Simulation summary

crystal; symmetry; case; experimental value; theory; remark; result
B6N5As; P-6m2, #187; -; -; HSE06@PBE; -; calculated minimum vertical band gap 0.586 eV
K4HgP2; R-3m; -; highest zone-centre phonon = 341 cm⁻¹ (powder, far-infrared absorption); SevenNet-l3i5 (machine-learned potential); without LO-TO splitting; maximum zone-center phonon frequency (no LO-TO splitting) 322 cm^-1
ScLa3O6; R3, #146; -; -; r²SCAN; -; CBM effective mass 0.97 m_e
Ge2SbGaTe5; P3m1; -; -; LDA (VWN); -; density of electronic states g(E) within roughly 0.2 eV on either side of the Fermi level 0.302 states/eV per atom
TaMoCN; Cm; -; -; LDA; -; D(EF) 0.141 states/eV per atom
Ag2S; Fm-3m, #225; -; Ag2S (P21/c): band gap = 1.0 eV (diffuse reflectance spectroscopy); B3LYP; doubtful: the k-mesh, or the interpolation on it, may be too coarse; calculated minimum vertical band gap 0.422 eV
ordered W0.25Mo0.75C; P6_3/mmc, #194; ε_biax = -2.4% in the (0001) plane; -; SCAN; -; density of electronic states g(E) within roughly 0.4 eV on either side of the Fermi level 0.291 states/eV per atom
Ti5ZrN4O6; Cm, #8; ε_biax = +1% in the (001) plane; -; PBE; -; CBM effective mass 1.32 m_e
SrCsCl3; Cmcm, #63; -; -; HSE06@PBE; -; calculated energy band gap 6.82 eV
HgSnSe3; P3m1; -; -; PBEsol+D3(BJ); -; calculated energy band gap 0.00 eV
In2Ni8Se; P4/mmm, #123; -; -; PET-OMat-S (machine-learned potential); -; "stiffness matrix element C44 68.93 GPa; νH 0.340; longitudinal wave speed cL in a polycrystal 4.958 km/s; transverse elastic wave velocity in the polycrystal 2.441 km/s; θD from the mean sound velocity 345.5 K"
SiO2; C2/c, #15; ε_biax = +1.6% in the (010) plane; -; MACE-MPA-0 (machine-learned potential); -; "strain energy 2.196 meV/atom; average in-plane normal stress (+ tensile, − compressive) 1.295 GPa"